How well do first-principles methods describe β-CoSO4?

### Curie-Weiss temperature
| source | value | notes |
|---|---|---|
| r2SCAN+U | -26 K | calculated |
| measured | -52 K | β |

### Volume
| source | value | notes |
|---|---|---|
| PBE+U | 11.81 Å³/atom | calculated |
| r2SCAN+U+rVV10 | 11.23 Å³/atom | calculated |
| r2SCANh | 11.3 Å³/atom | calculated |
| r2SCAN+U | 11.43 Å³/atom | calculated |
| measured | 11.45 Å³/atom | diffraction |

### Formation energy
| source | value | notes |
|---|---|---|
| PBE+U | -1.747 eV/atom | calculated |
| r2SCAN+U+rVV10 | -1.53 eV/atom | calculated |
| r2SCAN+U | -1.553 eV/atom | calculated |
| r2SCANh | -1.541 eV/atom | calculated |
| measured | -867.9 kJ/mol, or -1.499 eV/atom | formation enthalpy, 298 K |

### Density
| source | value | notes |
|---|---|---|
| r2SCAN+U+rVV10 | 3.82 g/cm³ | calculated |
| r2SCAN+U | 3.75 g/cm³ | calculated |
| r2SCANh | 3.79 g/cm³ | calculated |
| measured | 3.71 g/cm³ | H0_9 type |

### Néel temperature
| source | value | notes |
|---|---|---|
| r2SCAN+U | 18 K | calculated |
| measured | 12 K | - |